{"compound": "SrAlSiN3", "space_group": "P21", "method": "r2SCAN", "atomic volume [Å³ per atom]": 12}
{"compound": "ordered CuIn0.5Ga0.5", "space_group": "P4/mmm", "method": "optPBE-vdW", "atomic volume [Å³ per atom]": 17}
{"compound": "AgGa3As2Se2", "space_group": "P-4m2", "method": "PBEsol", "atomic volume [Å³ per atom]": 24}
{"compound": "Li3Nb2VCo3Al3", "space_group": "Imm2", "method": "PBEsol", "atomic volume [Å³ per atom]": 12}
{"compound": "Hg2Zn2SeS3", "space_group": "C2", "method": "HSE06", "atomic volume [Å³ per atom]": 24}
{"compound": "ZnTaN2", "space_group": "P4/mmm", "method": "PBEsol", "atomic volume [Å³ per atom]": 10}
{"compound": "Pt3S2SeOTe2", "space_group": "Cm", "method": "optPBE-vdW", "atomic volume [Å³ per atom]": 21}
{"compound": "ordered ScTe0.5S0.5", "space_group": "R3m", "method": "PBEsol", "atomic volume [Å³ per atom]": 20}
{"compound": "Mg3Zn3S2Se2Te2", "space_group": "P1", "method": "LDA", "atomic volume [Å³ per atom]": 24}
{"compound": "In3Ga4P4As3", "space_group": "R3m", "method": "PBEsol", "atomic volume [Å³ per atom]": 23}
{"compound": "PdNiAuIn", "space_group": "Pmmm", "system": "ε_biax = -3% in the (001) plane", "method": "rev-vdW-DF2", "atomic volume [Å³ per atom]": 15}
{"compound": "NbW5Ta2", "space_group": "I4/mmm", "method": "HSE06", "atomic volume [Å³ per atom]": 16}
{"compound": "1T-CoTe2", "method": "HSEsol+SOC", "atomic volume [Å³ per atom]": 22, "experiment": "CoTe2 (Pnnm): volume 21.60 Å³/atom (diffraction)"}
{"compound": "Au2AgSn2", "space_group": "P-3m1", "method": "r2SCAN+D3(BJ)", "atomic volume [Å³ per atom]": 22}
{"compound": "Ta2Nb2VN5", "space_group": "P3m1", "method": "PET-OMAD-S (machine-learned potential)", "atomic volume [Å³ per atom]": 10}
{"compound": "WTiRu6", "space_group": "P-6m2", "method": "PBEsol", "atomic volume [Å³ per atom]": 14}